Simulation summary

Compound, Space group, System, experiment, Theory, Result
Cu2AuTaSe4, P-42m, -, -, "r2SCAN, averaged at 300 K", direction-averaged hole mass 0.73 m_e
Pb3 Sb2 Te6, P2/m, -, -, DFT-HSE06, calculated band gap Eg 0.7 eV
rutile ZnF2, P42/mnm, -, -, Boltzmann equation in r2SCAN, isotropic average of the lattice thermal conductivity at 300 K at the r2SCAN level 7.77 W/mK
MgGa2As2Se2S2, P-3m1, temperature: 300, -, r2SCAN+rVV10, "highest directional κL at 300 K (r2SCAN+vdW) 25.3 W/mK; isotope-pure κph at T = 300 K, averaged over directions (BTE, r2SCAN) 17.78 W/mK; four-phonon contribution to the total scattering rate of heat-carrying phonons at 300 K (BTE, r2SCAN) 11 %; phonon mean free path at 50% cumulative lattice thermal conductivity at 300 K (BTE, r2SCAN) 79.5 nm"
B2 Ba3 O12 Ti3, P31m, -, B2 Ba3 O12 Ti3 (P-62m): volume 13.03 Å³/atom (diffraction), DFT-r2SCAN, average volume per atom 13 A^3/atom
Be1 O2 Sr1, Cmce, -, -, DFT-r2SCAN, formation energy per atom -3.0 eV per atom
Cs2HgTiF6, Fm-3m, -, -, r2SCAN+rVV10, density 4.89 g/cm3; energy relative to competing phases 106 meV per atom; atomization energy per atom 4.39 eV per atom
Pt2As3P, R-3, -, -, DFT-HSE06, calculated direct gap Eg^dir 1.58 eV
Ge4 Na1 Rb3, Cmcm, -, -, DFT-HSE06, calculated band gap Eg 1.5 eV
H2 Na7 O12 P3, Pmn2_1, -, -, DFT-r2SCAN, average volume per atom 13 A^3/atom
Ba2 N3 P1, Cmcm, -, -, "r2SCAN, of the electrons alone, at long wavelengths", optical refractive index 2.334; optical anisotropy Δn 0.069
Cd1 I4 Sn1, R-3m, -, -, DFT-HSE06, calculated band gap Eg 2.2 eV
Cs1 O4 S2, P2_1/c, -, -, DFT-r2SCAN, formation energy per atom -1.5 eV per atom
marcasite-type RuP2, Pnnm, -, -, DFT-HSE06, calculated direct gap Eg^dir 1.78 eV
CaAl2O(BO3)2, R32, -, -, DFT-r2SCAN, formation energy per atom -3.1 eV per atom
Mg2 Zn1, I4/mmm, -, -, DFT-r2SCAN, average volume per atom 19 A^3/atom
Al1 Ir1 Li1 Pt1, F-43m, -, -, DFT-PBEsol, average volume per atom 13 A^3/atom
In1 Lu1 Pd1, P-62m, -, -, DFT-r2SCAN, "width of the hyperbolic energy window 0.00 eV; CIE 1976 a,b chroma 2; lightness index L* 77; colour coordinate a* -1; CIELAB yellow-blue coordinate b* 2; lowest principal plasma energy 3.31 eV"
Ag1 Hg1 Li1 Mg1, F-43m, -, -, isotropic Eliashberg theory in PBEsol, isotropic Eliashberg Tc 0.2 K
Cu8 Li6 Zn15, R-3m, -, -, DFT-r2SCAN, "width of the hyperbolic energy window 0.00 eV; CIE 1976 a,b chroma 22; lightness index L* 87; colour coordinate a* 4; CIELAB yellow-blue coordinate b* 22; lowest principal plasma energy 6.89 eV"
ZrRuTe, F-43m, -, -, r2SCAN+rVV10, calculated direct gap Eg^dir 1.52 eV
HfGa2-type TiAl2, -, -, density 3.512 g/cm³ (X-ray density), DFT-r2SCAN, density 3.59 g/cm3; energy relative to competing phases -20 meV per atom; atomization energy per atom 4.43 eV per atom; density of states at the Fermi level 0.33 per eV per atom
H2 K1 P1, Imm2, -, -, GW (G0W0 from r2SCAN), calculated band gap Eg 4.3 eV
Ba1 Hg1, Pm-3m, -, -, r2SCAN+rVV10, formation energy per atom -0.6 eV per atom